1. Zr2VAl3 [R-3m], +2.4% uniaxial strain along [0001]: HSE06 calculated band gap 0.00 eV
2. AuAs [P4/nmm, No. 129], on the lattice of InAs: HSE06 calculated band gap 0.00 eV
3. Mg$_2$Sn$_2$P$_3$As [C2, No. 5], +0.75% biaxial strain in the (001) plane: HISS calculated band gap 2.35 eV
4. Cs$_2$SrF$_4$ [I4/mmm, No. 139], at 2 GPa: DSH calculated band gap 11.40 eV
5. Sn$_3$O$_4$ [P2$_1$/c, No. 14]: HSE06 calculated band gap 2.79 eV; vs experimental value: Sn3O4 (P21/c): band gap = 2.46 eV (powder, nanostructure, UV-vis diffuse reflectance)
6. Si$_7$C [Amm2, No. 38], -3% biaxial strain in the (010) plane, other dimensions held: GFN1-xTB (tight binding) calculated band gap 0.00 eV
7. Cd5SSe3Te [R3m], +1.2% uniaxial strain along [11-20]: PBE0+SOC calculated band gap 1.13 eV
8. SnPtS$_4$ [Imma, No. 74], on the lattice of SnPtSe4: evGW0@r2SCAN calculated band gap 1.97 eV
9. Al2Ga2P3As [Fmm2]: LAK calculated band gap 2.18 eV
10. GaAl$_2$N$_3$ [Imm2, No. 44]: GW (G0W0@r2SCAN) calculated band gap 4.79 eV; vs experimental value: GaAl2N3 (alloy, P63mc): band gap = 4.87 eV (film, optical transmittance and reflectance)
11. Pb$_8$Si$_7$C [R3m, No. 160], on the lattice of Sn8Si7C: PBEsol calculated band gap 0.00 eV
12. Ac$_2$NOCl [I$\bar{4}$m2, No. 119]: HLE17 calculated band gap 1.99 eV